Task: estimate the r²SCAN result for the (10-11) surface of Ag2Al5 (R-3m).
Answer: specific surface energy 0.94 J m-2

Q: What does r2SCAN+U give for Cr₂F₅ (C2/c)?
A: The ρ is 3.70 g/cc and the E_hull (compound itself excluded from the hull) is 10 meV atom⁻¹.

Q: What does r²SCAN give for TiTa₂C₃ (Immm)?
A: The ρ is 11.42 g/cc, the E_hull (compound itself excluded from the hull) is -3 meV atom⁻¹, the cohesive energy Ec is 8.09 eV per atom and the density of states at the Fermi energy is 0.29 per eV per atom.

Q: What does r²SCAN give for the (111) surface plane of BaSbF₅ (Pbcm)?
A: The specific surface energy is 0.34 J m-2.

Q: What does r²SCAN give for the (117) surface plane of MnFe₄ (Fmmm)?
A: The work function is 4.33 eV.

Task: estimate the r²SCAN result for Co₅Sn₇ (I4mm).
Answer: heat of formation 0.08 eV per atom

Task: estimate the r²SCAN result for Ni₂B (I4/mcm).
Answer: mean atomic volume 8.5 Å³/atom
Measurements on it find a volume of 8.82 Å³/atom (diffraction).

Task: estimate the r²SCAN result for Ti₄Co₄Si₇ (I4/mmm).
Answer: G-modulus 133 GPa and elastic modulus (E) 325 GPa